Simulation summary

Compound	Space group	System	Functional	Remark	Maximum zone-center phonon frequency (no LO-TO splitting) [cm⁻¹]	experimental value
orthorhombic GeBi₂Se₂Te₂	Imm2	-	PET-OMAD-S (machine-learned potential)	without LO-TO splitting	176	-
cubic barium titanate	-	-	DFT (PBEsol)	without LO-TO splitting	467	BaTiO3 (P4mm): highest zone-centre phonon 515 cm⁻¹ (single crystal, Raman)
tetragonal LiSr₂CBr	P4/mmm	-	PET-OMAD-S (machine-learned potential)	without LO-TO splitting	557	-
NbFeSb	F-43m	+6.75% shear strain between [001] and [110]	DFT (r2SCAN)	without LO-TO splitting	283	-
trigonal Zn₂SeTe	P3m1	+1% biaxial strain in the (0001) plane	DFT (PBEsol)	without LO-TO splitting	212	-
trigonal CdZnSeTe	P3m1	+1% biaxial strain in the (0001) plane	DFT (LDA)	without LO-TO splitting	191	-
AuBiF4	Cmmm	-	PET-MAD-S 1.6+D3(BJ) (machine-learned potential)	without LO-TO splitting	431	-
cubic Pb₂HfTiO₆	Fm3̄m	-	DFT (PBEsol)	without LO-TO splitting	831	-
rhombohedral InCu₃O₂	R3̄m	-	MACE-MPA-0 (machine-learned potential)	doubtful: it relaxed to a cell whose proportions differ from the given one's by over 8%; without LO-TO splitting	610	-
monoclinic In₈N₇P	Cm	-	SevenNet-l3i5 (machine-learned potential)	without LO-TO splitting	532	-
orthorhombic CrMoN₂	Pmm2	-	SevenNet-0 (machine-learned potential)	without LO-TO splitting	649	-
tetragonal SnCdS₂	P4/mmm	+3% uniaxial strain along [100]	DFT (PBEsol)	without LO-TO splitting	203	-
rhombohedral aluminum monoxycarbide (Al₂CO)	R3m	-	DFT (PBE)	without LO-TO splitting	759	-
trigonal InGaAl₂N₄	P3m1	+3% uniaxial strain along [0001]	DFT (PBE)	without LO-TO splitting	751	-
1T-hafnium diselenide	-	+3% biaxial strain in the (0001) plane, other dimensions held	PET-OMat-S+D3(BJ) (machine-learned potential)	without LO-TO splitting	205	-
cubic MgPb₂TeO₆	-	+0.75% biaxial strain in the (001) plane	DFT (PBEsol)	without LO-TO splitting	747	unstrained MgPb2TeO6 (Fm-3m): highest zone-centre phonon 761 cm⁻¹ (powder, Raman)